Simulation summary

Bi3SbSe2Te4 (space group R3m); r2SCAN+D3(BJ); computed smallest direct gap 0.724 eV
3R-TaSe2 (space group R3m); r2SCAN+D3(BJ); lowest optical phonon at the zone centre (negative if imaginary) 140.4 cm⁻¹
rhombohedral francium cobalt fluoride FrCoF6 (space group R-3); r2SCAN (remark: doubtful: two programs disagree under PBEsol); lattice constant a 7.699 Å; lattice constant c 7.929 Å
rhombohedral beryllium mercury magnesium telluride BeHgMg2Te4 (space group R3m); MN15-L; computed band gap 1.29 eV
orthorhombic K2AuBi intermetallic (space group Cmcm); PBEsol; formation energy -0.39 eV per atom
orthorhombic mercury zinc telluride HgZn4Te5 (space group Imm2); Stillinger-Weber (force field); bulk modulus 50 GPa
tetragonal Ni2PdSn intermetallic (space group I4/mmm), same cell size and shape as Ni2AuSn; LDA; density of states within about 0.4 eV of the Fermi level 0.801 states/eV per atom
trigonal hafnium tantalum tungsten nitride Hf2TaW2N5 (space group P3m1), same cell size and shape as Ti2TaW2N5; OFR2; density of states within about 0.2 eV of the Fermi level 0.252 states/eV per atom
rhombohedral Ge3Sb2S6 (space group R3m); HSE06; density of states within about 0.4 eV of the Fermi level 0.128 states/eV per atom
ramsdellite-type TiO2, +2.4% (100) biaxial strain; vdW-DF3-opt1; volume 11.5 Å³ per atom; vs lab value: unstrained TiO2 (Pnma): volume 11.43 Å³/atom (diffraction)
cubic NbNiAl intermetallic (space group F-43m); TPSS; volume 15.8 Å³ per atom
monoclinic rubidium calcium thorium selenide Rb2CaThSe4 (space group P2/m); r2SCAN+rVV10 (remark: doubtful); hole mass (harmonic mean over directions) 1.186 m_e
tetragonal potassium copper hydride KCuH2 (space group I-42d); HSE12+SOC; computed smallest direct gap 4.375 eV; hole mass (harmonic mean over directions) 0.674 m_e
rhombohedral hafnium sulfide HfS2 (space group R-3m); rVV10; lowest optical phonon at the zone centre (negative if imaginary) 133.2 cm⁻¹
tetragonal CdAg2GeTe4 (space group I-42m); HSE12; computed band gap 0.86 eV
Tl3VSe4 (space group I-43m); HSE06; computed band gap 2.46 eV
tetragonal Sr2EuAl intermetallic (space group P4mm); HISS; magnetic moment 1.83 μB per atom
rhombohedral CuNa5SbAs (space group R3m); HSE06; volume 24.8 Å³ per atom
orthorhombic CsHO (space group Cmc2_1); r2SCAN+D3(BJ); lowest optical phonon at the zone centre (negative if imaginary) 56.69 cm⁻¹; mean electronic relative permittivity 2.812; long-wavelength refractive index (mean over directions) 1.677
rhombohedral Nb3Co4Zn intermetallic (space group R-3m); PBEsol; magnetic moment 0.22 μB per atom
monoclinic Zn4SSe3 (space group Cm); r2SCAN; static dielectric constant 9.3
BaNiCu (space group P-6m2); HSEsol; computed band gap 0.00 eV
tetragonal Fr2AsOCl4F (space group I4mm), -0.8% uniaxial strain parallel to [001]; HSE06 (remark: without LO-TO splitting); highest zone-center phonon 870 cm⁻¹
orthorhombic MgSc2In intermetallic (space group Cmcm); MS0; density of states within about 0.2 eV of the Fermi level 0.699 states/eV per atom